GaNiPdSc(110) surface (F-43m), 4.3-Å-thick slab by r²SCAN => mean density of states in a window of roughly ±0.2 eV centred on EF 0.590 states/eV per atom
Ba2Sn2S5O (I4/mmm) by SevenNet-l3i5 (machine-learned potential) => G_Hill 30.67 GPa, aggregate Young's modulus Y (VRH) 78.95 GPa, highest Gamma-point phonon wavenumber of the calculated cell 554.8 cm-1, Poisson's ratio (Voigt–Reuss–Hill average) 0.287, aggregate compressional wave velocity VP 4.686 km s⁻¹, shear sound speed (polycrystalline) 2.561 km s⁻¹
AsYZr(100) surface (P4/nmm), 4.1-Å-thick slab by MS0 => mean density of states in a window of roughly ±0.2 eV centred on EF 1.669 states/eV per atom
GeSi2Ti6 (P31m), neutral vacancy on the Ge sublattice, pure-element reservoirs, 54-atom supercell by SevenNet-0 (machine-learned potential) => ΔEf 2.2 eV
Ge2STe (R3m), (11-20) surface, 6.0 Å film by PBEsol => average nearest-neighbor distance 2.486 Å, slab thickness between the outermost nuclei 4.159 Å, smallest interatomic separation 2.231 Å
PdTl2Br2Cl4 (I4/mmm), Al substituting for Tl, 1 in 8 by PBEsol => energy of substitution -0.4 eV
MgPdSr, (100)-oriented slab, roughly 8 angstroms thick by r²SCAN => mean density of states in a window of roughly ±0.2 eV centred on EF 0.399 states/eV per atom
Ag4Ge2S4SeTe (Cm) by WC (remark: doubtful) => reciprocal of the direction-averaged inverse hole effective mass 0.191 mₑ
F6FeY(100) surface (C2/m), 10.5-Å-thick slab by PBEsol => surface formation energy 0.8 J m⁻²
AsC2Cr4Ge (P-6m2), N on the C site, sublattice concentration 1/8 by HSE06 => mean density of states in a window of roughly ±0.4 eV centred on EF 0.239 states/eV per atom, DOS spin polarization near EF 0.37 %, largest local spin magnetic moment μ_spin 2.884 Bohr magnetons
KInSbH (R3m) by LDA (remark: doubtful: it includes the strain energy of another functional's geometry) => E_f -0.3 eV atom⁻¹
Ge4IrLa2Ni3 (P-4m2), Co on the Ni site (5-fold site), sublattice concentration 1/12 by PBEsol => energy of substitution 0.4 eV
Ga2Al2TeSe3 (P3m1), neutral Al vacancy (site 2 of 4), 48-atom cell by HSE06+D3(BJ) => calculated largest gap near EF 1.088 eV, calculated energy separation between the highest filled and lowest empty states 0.000 eV
Co3Mn (I4/mmm) by PBEsol (remark: doubtful) => single-crystal elastic constant C33 335.3 GPa, single-crystal elastic constant C44 210.5 GPa, largest local spin magnetic moment μ_spin 2.177 Bohr magnetons, Poisson's ratio (Voigt–Reuss–Hill average) 0.200, aggregate compressional wave velocity VP 6.644 km s⁻¹, shear sound speed (polycrystalline) 4.068 km s⁻¹; vs measured: Co0.75Mn0.25 (alloy, Fm-3m): ordered moment = 0.6 μB (for Co, average moment)
Al4Co5Fe (P4/mmm) by r²SCAN => bulk modulus 161 GPa
InSbSe3 (P3m1), isolated sheet, number of layers: 2 by N12-SX (remark: doubtful) => ionization potential (IP) 4.9 eV